Calculated properties

cubic caesium tantalate (CsTaO3) in Pm-3m by r2SCAN+rVV10 → net magnetization 0.00 μ_B/atom
cubic Au2InGa3 in Pn-3m by r²SCAN → E_f -0.21 eV/atom
trigonal Gd3CCl4 in P3m1 by r2SCAN+rVV10 → density 5.48 g/cm3, energy relative to competing phases 21 meV/atom, cohesive energy 5.24 eV/atom, DOS at the Fermi level 0.08 per eV per atom
orthorhombic Sb2Se2S in Pnma by r2SCAN+rVV10 → E_f -0.29 eV/atom
rhombohedral Ni3AuSi6 in R-3m by r²SCAN → volume 13.7 Å^3/atom
orthorhombic AcSn2Br7 in Cmc21 by r2SCAN+rVV10 → density 5.38 g/cm3, energy relative to competing phases 33 meV/atom, cohesive energy 3.54 eV/atom
cubic TlNiCl3 in Pm-3m by HSE06+D3 → theoretical band gap E_g 3.11 eV
orthorhombic LiGa2F7 in C222 by r²SCAN → density 3.84 g/cm3, energy relative to competing phases 25 meV/atom, cohesive energy 4.28 eV/atom
Mn2FeTiO6 in P1 by r2SCAN+U → volume 10.6 Å^3/atom
hexagonal BaFeAlO4 in P63 by r2SCAN+U+rVV10 → highest magnetic moment on any atom 3.75 μ_B, saturation magnetic polarisation J_s 0.00 T, energetic preference for ferromagnetism over the lowest-lying alternative ordering -5 meV per magnetic atom
trigonal SnSi2Br4 in P-3m1 by HSE06 → theoretical band gap E_g 1.94 eV
TlCuP2S6 in R3 by HSE06 → theoretical band gap E_g 1.60 eV
3R-molybdenum diselenide by r2SCAN+D4 → volume 20.8 Å^3/atom
CuV2O6 in P21/c by r2SCAN+U → net magnetization 0.00 μ_B/atom
cubic Ru2TiIn in Fm-3m by r²SCAN → E_f -0.43 eV/atom
cubic rhenium dioxide (ReO2) in Fm-3m by PBE → density 12.33 g/cm3, energy relative to competing phases 525 meV/atom, cohesive energy 5.66 eV/atom, DOS at the Fermi level 0.81 per eV per atom [experiment: ReO2 (orthorhombic, Pbcn): density = 11.4 g/cm³]
triclinic Sn2VWO6 in P1 by r2SCAN+rVV10 → volume 14.9 Å^3/atom
monoclinic La4PdO7 in C2/m by G0W0@r2SCAN → smallest vertical quasi-particle gap at the G₀W₀ level with an r²SCAN reference 2.57 eV, r2SCAN-based G0W0 direct–fundamental gap difference 0.46 eV
monoclinic lithium manganese(III) oxide (LiMnO2) in P21/c by r2SCAN+U → highest magnetic moment on any atom 3.31 μ_B, saturation magnetic polarisation J_s 0.00 T, energetic preference for ferromagnetism over the lowest-lying alternative ordering -22.3 meV per magnetic atom [experiment: LiMnO2 (Pmmn): ordered moment = 3.69 μB (for Mn, at 11 K, by neutron diffraction, on a powder)]
AuThNTe in P4/nmm by r²SCAN → E_f -1.23 eV/atom
double perovskite La2NiPtO6 by r2SCAN+U → net magnetization 0.00 μ_B/atom
monoclinic Fe2O(PO4) in C2/c by r2SCAN+U → theoretical lowest direct bandgap 0.60 eV
NbAs in I41md by r²SCAN → shear modulus 97 GPa, E 245 GPa
tetragonal LiCrGeO4 in P4122 by r2SCAN+U → frozen-geometry energy gain of ferromagnetic over antiparallel order -22.8 meV per magnetic atom, change in E_AFM − E_FM per 1% volume expansion 2.65 meV per magnetic atom, ferromagnetic moment size normalised to that in the antiparallel configuration 1.01, volume change on going from antiparallel to parallel spin order 0.40 %, relative decrease in the AFM stabilization energy for a 1% volume expansion 11.6 %, energy of the ferromagnetic state relative to the antiferromagnetic state at the same geometry 23 meV per magnetic atom